Computed values

Y2Cu4As5 (I4/mmm) by HSE06 -> theoretical E_g 0.00 eV
Y3MoS6 (R-3) by GGA-PBEsol (remark: not the ground state) -> degree of spin polarisation around E_F 31.49 %, maximum atom-resolved spin moment 1.581 μB
TiNb3SSe7 (Pm) by PBEsol+DMFT -> theoretical E_g 0.00 eV
CaSnCl4 (C2/m) by r2SCAN-L (remark: doubtful) -> directionally averaged hole effective mass (harmonic mean) 1.198 mₑ
Ti2Nb7 (C2/m), at 2 gigapascals by r²SCAN -> bulk elastic modulus 165 GPa
Na2SiMoN4 (I-4), (001) plane strained biaxially by +3% by GGA-PBEsol -> theoretical E_g 2.34 eV
HfSiTe (P4/nmm) by r²SCAN -> C33 30.43 GPa, C44 18.21 GPa, ν_H 0.187, polycrystalline longitudinal elastic wave velocity v_l 3.335 km/s, shear sound speed (polycrystalline) 2.070 km/s, θ_D from the mean sound velocity 239.5 K
Mg4Au3Ga (R-3m) by r2SCAN+rVV10 (remark: doubtful: it includes the strain energy of another functional's geometry) -> formation energy from the elements -0.49 eV atom⁻¹
Ba3Sr3Zn2CdSn3 (Imm2) by r2SCAN+D3(BJ) -> cell volume per atom 33.8 Å^3/atom
NbRh3 (P63/mmc) by TM (remark: doubtful: it includes the strain energy of another functional's geometry) -> formation energy from the elements -0.54 eV atom⁻¹
MgCdZn4O6 (P3) by r²SCAN -> directionally averaged hole effective mass (harmonic mean) 0.657 mₑ
Pd2Pt6Ga (Imm2) by TASK -> density of states N(E) averaged over approximately E_F ± 0.2 eV 0.929 states/eV per atom
TiTe (P-6m2) by GGA-PBEsol -> formation energy from the elements -0.72 eV atom⁻¹
h-WO3 (P6/mmm) by HSE06 -> theoretical E_g 1.71 eV; vs measured: WO3 (hexagonal, P6/mmm): optical gap = 3.17 eV (nanostructure, hydrothermal nanosheet film grown with 20% ethanol, UV-Vis Tauc plot)
AgCuPS4 (I-4), (001) plane strained biaxially by -0.75% by LDA -> density of states N(E) averaged over approximately E_F ± 0.2 eV 0.642 states/eV per atom
HgHF (P4/nmm) by LDA -> density of states N(E) averaged over approximately E_F ± 0.2 eV 0.183 states/eV per atom
GaAl5SbAs5 (Pmm2), +4.5% [100]/[010] shear strain by PET-OMAD-S (machine-learned potential) -> strain energy 3.596 meV atom⁻¹, shear stress 1.065 GPa
perovskite CaTiO3 (Pnma) by rigid-ion Morse (force field) -> cell volume per atom 11.2 Å^3/atom; vs measured: volume = 11.18 Å³/atom (298 K, diffraction)
Co2Pt (P-3m1) by GGA-PBEsol -> cell volume per atom 12.3 Å^3/atom
ordered Fe3Ga0.5In0.5 (P4/mmm) by PBEsol+DMFT -> theoretical E_g 0.00 eV
ordered Fe3Al0.5Ga0.5Si2 (P6/mmm) by HISS -> magnetic moment 1.12 μB per atom
NaFeAlH6 (P312), (0001) plane strained biaxially by -1.5% by GLLB-SC -> CBM effective mass 1.10 mₑ
TiCo2NiSi5 (P3m1), -0.8% uniaxial strain along [11-20] by GGA-PBEsol -> cell volume per atom 13.1 Å^3/atom
Nb4Au3 (P6/mmm) by r²SCAN -> density of states N(E) averaged over approximately E_F ± 0.2 eV 0.906 states/eV per atom, arithmetic mean of the Voigt and Reuss shear moduli 69.37 GPa, Hill-averaged Young's modulus 185.7 GPa, C11 278.7 GPa, C12 181.1 GPa, C13 117.6 GPa
Sn5SiGe6 (P3m1) by LDA -> density of states N(E) averaged over approximately E_F ± 0.4 eV 0.079 states/eV per atom
Co5NiO8 (F-43m) by r²SCAN -> formation energy from the elements -1.14 eV atom⁻¹
ordered Ba0.5Sr0.5Sn2O3 (Amm2) by SevenNet-l3i5 (machine-learned potential) -> cell volume per atom 20.9 Å^3/atom
TaVO4 (Pmc21) by r²SCAN -> magnetic moment 0.33 μB per atom
MoPt2 (Immm), +1% biaxial strain in the (010) plane by r²SCAN -> a-axis length 2.784 Å, lattice constant b 3.917 Å, unit cell dimension c 8.390 Å, mass density 17.64 g/cm3, nearest-neighbor distance averaged over all atoms 2.743 Å, shortest center-to-vertex distance in the Mo coordination polyhedron 2.764 Å; vs measured: MoPt2 (Immm): a = 2.765, b = 3.938, c = 8.296 Å (diffraction, on the paper's own axes)
Mn3Co4Si (I4/mmm) by r2SCAN+rVV10 -> formation energy from the elements -0.34 eV atom⁻¹
PbVO3 (Pnma), in the CaVO3 lattice by PET-OMAD-S (machine-learned potential) -> bulk elastic modulus 282 GPa
LiInPb2O6 (P-31m) by r²SCAN (remark: doubtful: the gap is so narrow that the bands may be crossed or inverted) -> theoretical E_g 0.08 eV